DFT results

## Pt
PBEsol results
density of states within about 0.2 eV of the Fermi level: 1.788 states/eV per atom
mean Fermi velocity: 4.328 10⁵ m/s
Drude plasma energy (mean over directions): 8.787 eV
resistivity times mean free path, ρλ (mean over directions): 3.469 10⁻¹⁶ Ω m²
lab value: plasma energy 6.6 eV (300 K, infrared Drude fit)

## Fe5Co2 (Fmmm), +1.6% biaxial strain in the (001) plane
PBEsol results
remark: doubtful
density of states within about 0.2 eV of the Fermi level: 0.806 states/eV per atom
energy relative to the unstrained cell: 5.683 meV/atom

## VMnC (I-4m2, no. 119)
PBEsol results
density of states within about 0.2 eV of the Fermi level: 0.828 states/eV per atom

## Ba2N (R-3m, no. 166)
rSCAN results
density of states within about 0.2 eV of the Fermi level: 0.516 states/eV per atom
mean Fermi velocity: 3.165 10⁵ m/s

## alpha-Zr (P6_3/mmc, no. 194)
PBEsol results
density of states within about 0.2 eV of the Fermi level: 1.113 states/eV per atom
shear modulus (Hill average): 31.16 GPa
Young's modulus (Hill average): 84.59 GPa
elastic constant C11: 143.5 GPa
elastic constant C12: 70.33 GPa
elastic constant C13: 73.09 GPa
lab value: shear modulus 36 GPa (α (hcp)), Young's modulus 96 GPa (hcp), C11 143.4 GPa (single crystal, ultrasonic), C12 72.8 GPa (single crystal, ultrasonic), C13 67 GPa (experimental value quoted from Landolt-Börnstein)

## Ir
PBEsol results
density of states within about 0.2 eV of the Fermi level: 0.887 states/eV per atom
mean Fermi velocity: 8.103 10⁵ m/s
shear modulus (Hill average): 242.3 GPa
Young's modulus (Hill average): 601.5 GPa
elastic constant C11: 646.5 GPa
elastic constant C12: 258.1 GPa
lab value: shear modulus 210 GPa (fcc, 293 K), Young's modulus 530 GPa, C11 580 GPa (single crystal, 300 K), C12 242 GPa (fcc, 298 K)

## LiZr2NiIn (Cmmm, no. 65), +1% biaxial strain in the (001) plane
LAK results
density of states within about 0.2 eV of the Fermi level: 0.752 states/eV per atom
energy relative to the unstrained cell: 0.966 meV/atom
mean in-plane stress, positive in tension: 0.972 GPa

## TiMoCo2 (Fm-3m, no. 225)
r2SCAN results
density of states within about 0.2 eV of the Fermi level: 0.589 states/eV per atom
mean Fermi velocity: 3.449 10⁵ m/s
spin polarisation near the Fermi level: 51.53 %
largest spin moment on one atom: 1.650 μB

## Hf3Nb2C5 (R-3m, no. 166), at 10 GPa
PBEsol results
density of states within about 0.2 eV of the Fermi level: 0.283 states/eV per atom

## ordered NbAs0.5P0.5 (Imm2, no. 44)
RPBE results
remark: doubtful
density of states within about 0.2 eV of the Fermi level: 0.201 states/eV per atom

## Li3Ag3Sn2 (R3m), +1% uniaxial strain along [1-100]
PBE results
density of states within about 0.2 eV of the Fermi level: 0.261 states/eV per atom
energy relative to the unstrained cell: -0.263 meV/atom
uniaxial stress, positive in tension: -0.140 GPa

## Mo3Mn3IrPt (Pm), +1.5% biaxial strain in the (001) plane
vdW-DF-C09 results
density of states within about 0.2 eV of the Fermi level: 1.153 states/eV per atom

## LaCrGe3 (P63/mmc), -3% biaxial strain in the (0001) plane, other dimensions held
r²SCAN+rVV10 results
density of states within about 0.2 eV of the Fermi level: 0.368 states/eV per atom
spin polarisation near the Fermi level: 27.25 %
largest spin moment on one atom: 2.262 μB
lab value: unstrained LaCrGe3 (P63/mmc): ordered moment 1.22 μB (for Cr, by neutron diffraction)

## ZrTaGe2 (Pmm2, no. 25), -0.8% uniaxial strain along [010]
WC results
density of states within about 0.2 eV of the Fermi level: 0.502 states/eV per atom

## Co2NF (R3m)
rev-vdW-DF2 results
density of states within about 0.2 eV of the Fermi level: 0.471 states/eV per atom
mean Fermi velocity: 2.165 10⁵ m/s
spin polarisation near the Fermi level: -1.68 %
largest spin moment on one atom: 1.874 μB

## FeB-type TiSi (Pnma, no. 62), +2% uniaxial strain along [100], other dimensions held
r2SCAN results
density of states within about 0.2 eV of the Fermi level: 0.295 states/eV per atom

## TiNbVSi6 (P2, no. 3)
rev-vdW-DF2 results
density of states within about 0.2 eV of the Fermi level: 0.302 states/eV per atom

## Ni3Al4 (C2/m, no. 12), -1% uniaxial strain along [010]
PBEsol results
density of states within about 0.2 eV of the Fermi level: 0.488 states/eV per atom

## Sn2GePb5 (Pmm2, no. 25), +3% biaxial strain in the (001) plane
PBE results
density of states within about 0.2 eV of the Fermi level: 0.243 states/eV per atom
energy relative to the unstrained cell: 7.468 meV/atom
mean in-plane stress, positive in tension: 0.990 GPa

## Ta2Ga3 (P4/m, no. 83)
PBE results
density of states within about 0.2 eV of the Fermi level: 0.475 states/eV per atom

## RhPtCuAl (F-43m, no. 216), at 3 GPa
PBEsol results
density of states within about 0.2 eV of the Fermi level: 0.679 states/eV per atom
mean Fermi velocity: 4.031 10⁵ m/s

## RbAgF3 (I4/mcm, no. 140)
PBE results
density of states within about 0.2 eV of the Fermi level: 0.229 states/eV per atom

## TaSe2, free-standing 2D crystal, on the lattice of VSe2
PBEsol results
density of states within about 0.2 eV of the Fermi level: 0.617 states/eV per atom

## FeTe (Fm-3m, no. 225)
PBE results
remark: not the ground state
density of states within about 0.2 eV of the Fermi level: 2.165 states/eV per atom
mean Fermi velocity: 2.227 10⁵ m/s
spin polarisation near the Fermi level: -76.06 %
largest spin moment on one atom: 2.478 μB
lab value: FeTe (P4/nmm): ordered moment 2 μB (for Fe, approximate, slightly off-stoichiometric)

## W7Nb (C2/m, no. 12)
RPBE results
density of states within about 0.2 eV of the Fermi level: 0.407 states/eV per atom

## IrNiSi4 (R-3m), at 2 GPa
PBEsol results
density of states within about 0.2 eV of the Fermi level: 0.215 states/eV per atom

## SiGe2C (P-4m2, no. 115), +1.5% uniaxial strain along [100]
SCAN results
density of states within about 0.2 eV of the Fermi level: 0.055 states/eV per atom

## Li2AgIn (F-43m)
LDA results
density of states within about 0.2 eV of the Fermi level: 0.308 states/eV per atom
mean Fermi velocity: 10.56 10⁵ m/s
shear modulus (Hill average): 23.48 GPa
Young's modulus (Hill average): 62.18 GPa
elastic constant C11: 70.20 GPa
elastic constant C12: 53.15 GPa

## B2 RhAl (Pm-3m), at 10 GPa
PBE results
density of states within about 0.2 eV of the Fermi level: 0.253 states/eV per atom
mean Fermi velocity: 5.905 10⁵ m/s

## MoReS2Se2 (P3m1, no. 156)
r2SCAN results
density of states within about 0.2 eV of the Fermi level: 0.474 states/eV per atom

## Co2PtNiSi4 (Pm, no. 6), -1% biaxial strain in the (001) plane
r2SCAN results
density of states within about 0.2 eV of the Fermi level: 0.224 states/eV per atom

## CaF2-type CoSi2, at 10 GPa
LDA results
density of states within about 0.2 eV of the Fermi level: 0.316 states/eV per atom
mean Fermi velocity: 7.859 10⁵ m/s